Compound & Symmetry & Case & Method & Volume [Å³/atom] & lab value \\
\hline
half-Heusler HoNiBi & - & - & MACE-MPA-0 (machine-learned potential) & 22.7 & - \\
In8As7Sb & I-42m & - & SOGGA & 28.7 & - \\
Hf & R-3m & - & PBEsol & 21.6 & Hf (P63/mmc): volume = 22.38 Å³/atom (diffraction) \\
diindium trioxide (In2O3) & Cmcm & - & PBEsol & 11.9 & In2O3 (R-3c): volume = 12.61 Å³/atom (diffraction) \\
Ta2TiSi2C5 & P3m1 & at a pressure of 15 GPa & r2SCAN & 11.6 & - \\
In2Ge & Fm-3m & - & WC & 25.8 & - \\
Sn2SiGe2 & R3m & +1.2% (0001) biaxial strain & r2SCAN & 27.5 & - \\
Hf3BN2 & Immm & - & SOGGA & 12.0 & - \\
Mg4ZnCdO6 & C2 & +2% uniaxial strain parallel to [010] & HSE06 & 10.2 & - \\
Re5Fe & Cmmm & - & PBEsol & 13.9 & - \\
CdZn3Se3Te & Imm2 & - & r2SCAN & 25.6 & - \\
C5H9NSe3S & P1 & - & r²SCAN+D3(BJ) & 12.9 & - \\
ZrNi2Si2 & I4/mmm & -1% (001) biaxial strain & CHGNet 0.3.0 (machine-learned potential) & 13.7 & unstrained ZrNi2Si2 (I4/mmm): volume = 13.61 Å³/atom (diffraction) \\
IrCo3 & Imm2 & -1.6% biaxial strain in the (001) plane & PBEsol & 11.2 & - \\
WCd6 & Fm-3m & - & r2SCAN & 21.3 & - \\
Ga5As2Bi3 & I-4m2 & - & PET-MAD-S 1.6 (machine-learned potential) & 28.2 & - \\